When orthorhombic W₂IrAg [#25] is calculated with DFT (r2SCAN) (remark: without LO-TO splitting), the highest-frequency Γ mode without LO–TO splitting is 222 cm-1.
We ran PBE+D3(BJ) on trigonal ZnSiN₂ [#156] (+1% isotropic strain within the (101̄0) plane) and found that its volume per atom is 10.7 Å3/atom.
When orthorhombic HfNbB₄ [#47] is calculated with LAK (remark: doubtful: it includes the strain energy of another functional's geometry), the ΔE_mix vs. P6/mmm HfB₂ and P6/mmm NbB₂ is -3.551 meV atom⁻¹.
When hexagonal Ti₂Li [#194] is calculated with DFT-PBEsol, the bulk elastic modulus is 74 GPa.
When beta1-Cu₃Al [#225] (+2.4% isotropic strain within the (001) plane) is calculated with LDA (VWN), the electronic DOS in a window of about ±0.2 eV centered on the Fermi energy is 0.264 states/eV per atom and the average vF is 11.86 10⁵ m/s.
When antifluorite Mg₂Sn [#225] is calculated with DFT (r2SCAN), the formation energy is -0.26 eV/atom. Measurements on it find a formation enthalpy of -76.57 kJ/mol.
When rock-salt VC [Fm-3m] is calculated with vdW-DF-cx, the volume per atom is 8.9 Å3/atom. As measured, it has a volume of 9.14 Å³/atom (diffraction).
When rhombohedral InScN₂ [#160] is calculated with DFT (LDA), the volume per atom is 14.5 Å3/atom.